Calculated properties

We ran PET-OMAD-S (machine-learned potential) on MgBeHg2S4 (I-42m) and found that its elastic constant C<sub>44</sub> is 31.81 GPa, its VRH Poisson's ratio is 0.345, its longitudinal sound speed in the polycrystalline material is 4.145 km s⁻¹, its polycrystalline transverse sound velocity is 2.019 km s⁻¹ and its elastic Debye temperature θ<sub>D</sub> is 243.9 K.

We ran DFT-r2SCAN on rhombohedral CdSnBr<sub>6</sub> (R-3, rhombohedral) and found that its ε<sub>s</sub> is 13.8.

We ran DFT-HSE06 on RbMnSe2 (I-4m2) and found that its magnetization M is 1.00 Bohr magnetons per atom.

When rhombohedral MgAl<sub>2</sub>HfO<sub>6</sub> (R3, rhombohedral) (lattice parameters set to MgGa<sub>2</sub>HfO<sub>6</sub> values) is calculated with BLYP, the calculated direct band gap is 4.549 eV.

When rhombohedral In<sub>2</sub>Sc<sub>2</sub>AlN<sub>5</sub> (R3m, rhombohedral) is calculated with DFT-PBEsol, the volume per atom is 11.1 Å³ per atom.

When Ti2TaNbCu8 (C2/m) (-1% biaxial strain in the (010) plane) is calculated with DFT-r2SCAN (remark: without LO-TO splitting), the highest Γ-point phonon frequency is 307 cm-1.

When ZrNbSi2As2 (P4mm) (on the lattice of TiNbSi2As2) is calculated with DFT-r2SCAN, the mean nearest-neighbor separation is 2.596 Å and the Zr-site bond length averaged over the 9 nearest neighbours is 2.719 Å.

Measurements on LaFeO3 (orthorhombic perovskite, Pnma) find a saturation moment per atom of 0.0088 μB (single crystal, in a saturating field, weak ferromagnetic moment of canted antiferromagnet, bulk). When rhombohedral lanthanum orthoferrite is calculated with DFT-PBEsol, the magnetization M is 0.58 Bohr magnetons per atom.

When tetragonal Pb<sub>3</sub>SnSeTe<sub>3</sub> (P4/mmm, tetragonal) (under biaxial strain of +3% in the (001) plane, other dimensions fixed) is calculated with PET-OMat-S (machine-learned potential), the minimum optical phonon frequency ω<sub>min</sub> at the Γ point (imaginary modes negative) is -64.52 cm-1.

When orthorhombic Nb<sub>11</sub>Cu (Immm, orthorhombic) is calculated with DFT-r2SCAN (remark: without LO-TO splitting), the highest Γ-point phonon frequency is 232 cm-1.

When half-Heusler TiCoAs (at p = 4 GPa) is calculated with DFT-r2SCAN, the volume per atom is 14.1 Å³ per atom.

Measurements on unstrained InSe (P-6m2) find a band gap of 1.31 eV (4 K, near-band-edge photoluminescence peak). We ran Hartree-Fock on ε-indium monoselenide (ε = +2.4% along [0001], all other strain components zero) and found that its calculated E<sub>g</sub> is 7.02 eV.

We ran DFT-PBEsol on tetragonal MgPt<sub>2</sub>Ga (P4/mmm, tetragonal) and found that its elastic Debye temperature θ<sub>D</sub> is 309.6 K.

We ran PET-MAD-S 1.6+D3(BJ) (machine-learned potential) on Mg3Zn2O5 (I4/mmm) (+5.4% shear strain between [001] and [100]) and found that its mean phonon thermal conductivity κ<sub>ph</sub> at a temperature of 300 K is 13.28 W/(m·K), its κ<sub>lat</sub> ⊥ c at room temperature is 15.23 W/(m·K) and its isotopically pure lattice thermal conductivity κ<sub>pure</sub> at room temperature, averaged over x, y and z is 13.63 W/(m·K).

We ran PBEsol on HSE06 bands + SOC on tetragonal MgZnO<sub>2</sub> (P4/mmm, tetragonal) (-0.5% [110] uniaxial strain) and found that its isotropically averaged electron mobility μ<sub>e</sub> at room temperature is 317.8 cm²/(V s), its electron mobility along the stress direction at room temperature is 323.1 cm²/(V s) and its mean electron mobility transverse to the applied stress at room temperature is 315.1 cm²/(V s).

When CaMg3Te4 (Pm-3m) is calculated with DFT-PBEsol, the volume per atom is 27.3 Å³ per atom.